formula	space group	case	theory	remark	E_f [eV/atom]	experiment
cubic CsCdCl3	Pm-3m	-	PBEsol+D3(BJ)	doubtful: it includes the strain energy of another functional's geometry	-1.63	CsCdCl3 (6-layer polytype, P63/mmc): formation enthalpy -1.81 eV/atom (powder, 298.1 K, solution calorimetry)
La6LuSc	Pmm2	superlattice with 3/3 periodicity	MACE-MPA-0 (machine-learned potential)	-	0.05	-
Pb2CGe	P63mc	-	DFT-PBE	-	0.99	-
HfMoV2O8	C222	superlattice with 1/1 periodicity	DFT-PBEsol	-	-2.53	-
WMoS4	P-6m2	-	DFT-PBE	doubtful: it includes the strain energy of another functional's geometry	-0.92	-
vacancy-ordered double perovskite Cs2SnCl6	Fm-3m	-	MS2	doubtful: it includes the strain energy of another functional's geometry	-1.70	-
ZnHgS2	Pmn21	-	DFT-PBE	doubtful: it includes the strain energy of another functional's geometry	-0.47	-
HfZrNbN3	P3m1	-	RPBE	doubtful: it includes the strain energy of another functional's geometry	-1.30	-
NaLiMgGeO4	C2/m	superlattice with 2/2 periodicity	DFT-PBEsol	-	-2.10	-
ScTaRuFe	P4mm	-	SevenNet-l3i5 (machine-learned potential)	-	-0.39	-
Ti2Sn	P63/mmc	-	MACE-MPA-0 (machine-learned potential)	-	-0.34	-
A15 Nb3Ga	-	-	DFT-PBEsol	doubtful: it includes the strain energy of another functional's geometry	-0.19	-
PdPtAu2	P-6m2	4 + 4 superlattice	PET-OMat-S (machine-learned potential)	-	-0.01	-
Sb4S2TeSeI4	Pm	superlattice with 2/2 periodicity	PBE+D3(BJ)	-	-0.47	-
TaSiC2	I-42d	-	DFT-PBEsol	-	0.16	-
SrMg2Bi2	P-3m1	-	DFT-PBEsol	doubtful: it includes the strain energy of another functional's geometry	-0.61	-
LaScO3	P63/mmc	-	PW91	doubtful: it includes the strain energy of another functional's geometry	-3.60	-
TiSeTe	-	freestanding sheet	PBE+D3(BJ)	-	-0.79	-
Mn2Fe2CoNi	P4mm	superlattice with 2/2 periodicity	PET-OMat-S (machine-learned potential)	-	0.06	-
HfTiSe2TeS	P3m1	superlattice with 2/2 periodicity	DFT (LDA)	doubtful: it includes the strain energy of another functional's geometry	-1.18	-
AgCu3Ni2AlSn	Pmm2	superlattice with 2/2 periodicity	DFT-r2SCAN	-	-0.06	-
Cd4TeSSe2	P3m1	superlattice with 2/2 periodicity	PBE+D3(BJ)	-	-0.51	-
ZrSnSe2S2	P2/m	4 + 4 superlattice	PBE+D3(BJ)	-	-0.91	-
CoRhNi2Cu2	P3m1	superlattice with 2/2 periodicity	DFT-PBEsol	-	0.08	-
AlGaCO	R3m	superlattice with 1/1 periodicity	DFT-PBEsol	-	-0.83	-
CdAs2	I4122	-	LAK	doubtful: it includes the strain energy of another functional's geometry	-0.14	formation enthalpy -4.2 kcal/mol (298 K)
Zn6SSe5	Cm	-	PET-MAD-S 1.6 (machine-learned potential)	-	-0.89	-
ScAlN2	P4/mmm	-	SevenNet-0 (machine-learned potential)	-	-1.46	-
WVN2	Pmma	-	DFT-PBEsol	doubtful: it includes the strain energy of another functional's geometry	-0.86	-
PbSnSeTe	P4/mmm	-	DFT (LDA)	-	-0.35	-
Al2SeS	-	freestanding sheet	PBE+D3(BJ)	-	-0.73	-
TaNbPb2S4	P-6m2	superlattice with 1/1 periodicity	SCAN	doubtful: it includes the strain energy of another functional's geometry	-0.99	-